First-principles data

Cs2PtCl6 in Fm-3m (+1.5% uniaxial strain along [001]) was studied in GGA-PBE (remark: without LO-TO splitting), where its highest Γ-point phonon frequency equals 317 cm-1. As measured, unstrained Cs2PtCl6 (Fm-3m) has a highest zone-centre phonon of 335 cm⁻¹ (powder, Raman).
Within r²SCAN, Lu in P63/mmc (remark: without LO-TO splitting) is found to have a highest Γ-point phonon frequency of 128 cm-1.
CoPt2RuSi4 in Pm was studied in SevenNet-0 (machine-learned potential) (remark: without LO-TO splitting), where its highest Γ-point phonon frequency equals 344 cm-1.
rock-salt ZrC was studied in LDA (remark: without LO-TO splitting), where its highest Γ-point phonon frequency equals 449 cm-1. Measurements on ZrC (Fm-3m) find a zone-centre TO phonon of 13 THz (zone-centre optical mode, TO and LO not distinguished).